Calculated properties

We ran PET-MAD-S 1.6 (machine-learned potential) on rhombohedral BaPdHgGa (R3m, #160) and found that its frequency of the lowest Γ-point optical mode (negative values denote imaginary frequencies) is 75.38 cm⁻¹.

When ZrS3 (P21/m) is calculated with rVV10, the frequency of the lowest Γ-point optical mode (negative values denote imaginary frequencies) is 76.19 cm⁻¹.

We ran DFT-PBEsol on orthorhombic CsH₂I (Pmmn, #59) and found that its frequency of the lowest Γ-point optical mode (negative values denote imaginary frequencies) is -157.0 cm⁻¹, its orientationally averaged electronic relative permittivity εr,∞ is 2.946 and its mean long-wavelength refractive index is 1.716.

We ran BEEF-vdW on MoNi3 (P63/mmc) and found that its frequency of the lowest Γ-point optical mode (negative values denote imaginary frequencies) is 119.5 cm⁻¹.

We ran DFT-PBEsol on hexagonal AuRh (P-6m2, #187) and found that its frequency of the lowest Γ-point optical mode (negative values denote imaginary frequencies) is 74.71 cm⁻¹.

When monoclinic PdPtAuCu₂ (Cm, #8) (at 10 GPa) is calculated with EAM (force field), the frequency of the lowest Γ-point optical mode (negative values denote imaginary frequencies) is 100.3 cm⁻¹.

When monoclinic magnesium metasilicate (P2₁/m, #11) is calculated with DFT (LDA), the frequency of the lowest Γ-point optical mode (negative values denote imaginary frequencies) is 105.8 cm⁻¹, the orientationally averaged electronic relative permittivity εr,∞ is 2.780 and the mean long-wavelength refractive index is 1.667. In experiments on MgSiO3 (Pbca), the electronic permittivity is 2.76 (along a, 60 K, polarised infrared reflectance). In experiments on MgSiO3 (clinoenstatite), the refractive index is 1.654 (at 589 nm, single listed index).

We ran SevenNet-l3i5 (machine-learned potential) on tetragonal YCuGa₅ (P4/mmm, #123) and found that its frequency of the lowest Γ-point optical mode (negative values denote imaginary frequencies) is 44.35 cm⁻¹.

We ran EAM (force field) on triclinic Ti₅Ta (P-1, #2) and found that its frequency of the lowest Γ-point optical mode (negative values denote imaginary frequencies) is 41.91 cm⁻¹.

We ran HSE12s on Nb2Pd (Fmmm) (+1% biaxial strain in the (100) plane) and found that its frequency of the lowest Γ-point optical mode (negative values denote imaginary frequencies) is 71.97 cm⁻¹.

We ran PET-OMAD-S (machine-learned potential) on tetragonal In₅P₄Sb (I-4m2, #119) (-3% biaxial strain in the (001) plane) and found that its frequency of the lowest Γ-point optical mode (negative values denote imaginary frequencies) is 38.65 cm⁻¹.

When triclinic YPSe₄ (P-1, #2) (at 0.5 GPa) is calculated with MACE-MPA-0+D3(BJ) (machine-learned potential), the frequency of the lowest Γ-point optical mode (negative values denote imaginary frequencies) is 43.45 cm⁻¹.

We ran DFT-PBEsol on KLiPdCl6 (P312) and found that its frequency of the lowest Γ-point optical mode (negative values denote imaginary frequencies) is 37.57 cm⁻¹, its orientationally averaged electronic relative permittivity εr,∞ is 3.588 and its mean long-wavelength refractive index is 1.894.

When HfSSe (P3m1) is calculated with r2SCAN+D3(BJ), the frequency of the lowest Γ-point optical mode (negative values denote imaginary frequencies) is 11.14 cm⁻¹.

When trigonal In₆N₃PAs₂ (P31m, #157) (at 6 GPa) is calculated with DFT-r2SCAN, the frequency of the lowest Γ-point optical mode (negative values denote imaginary frequencies) is 45.83 cm⁻¹.

We ran HSE03 on cubic Fr₂AgGaF₆ (Fm-3m, #225) (-1.5% biaxial strain in the (111) plane) and found that its frequency of the lowest Γ-point optical mode (negative values denote imaginary frequencies) is 56.41 cm⁻¹.

When tetragonal Ti₄Zr (I4/m, #87) is calculated with HISS, the frequency of the lowest Γ-point optical mode (negative values denote imaginary frequencies) is 112.6 cm⁻¹.

When trigonal WMo₂S₅Se (P3m1, #156) is calculated with GFN1-xTB (tight binding) (remark: doubtful: it relaxed to a cell whose proportions differ from the given one's by over 8%), the frequency of the lowest Γ-point optical mode (negative values denote imaginary frequencies) is 19.63 cm⁻¹.

When Ti2MoAl (P42/mmc) is calculated with DFT-HSE06, the frequency of the lowest Γ-point optical mode (negative values denote imaginary frequencies) is -58.53 cm⁻¹.

We ran DFT-r2SCAN on monoclinic NaHClBr (Cm, #8) (+1.5% biaxial strain in the (100) plane) and found that its frequency of the lowest Γ-point optical mode (negative values denote imaginary frequencies) is 70.81 cm⁻¹, its orientationally averaged electronic relative permittivity εr,∞ is 2.449 and its mean long-wavelength refractive index is 1.565.

We ran r2SCAN+D3(BJ) on orthorhombic CaO₄Br₂ (Ccce, #68) and found that its frequency of the lowest Γ-point optical mode (negative values denote imaginary frequencies) is 73.10 cm⁻¹.

We ran DFT-PBEsol on tetragonal Zr₄Ta₃TiGe₄ (I-42m, #121) and found that its frequency of the lowest Γ-point optical mode (negative values denote imaginary frequencies) is 69.11 cm⁻¹.

When rhombohedral HgZnSSe (R3m, #160) is calculated with PET-MAD-S 1.6 (machine-learned potential), the frequency of the lowest Γ-point optical mode (negative values denote imaginary frequencies) is 34.20 cm⁻¹, the average lattice thermal conductivity at 300 K is 1.799 W/m-K, the κ_lat ⊥ c at 300 K is 2.164 W/m-K, the phonon thermal conductivity along the c-axis at 300 K is 1.071 W/m-K and the Tr(κL)/3 at 300 K with zero isotopic mass variance is 1.825 W/m-K.

We ran optPBE-vdW on tetragonal CaPtAu₂ (P4/mmm, #123) and found that its frequency of the lowest Γ-point optical mode (negative values denote imaginary frequencies) is 85.01 cm⁻¹.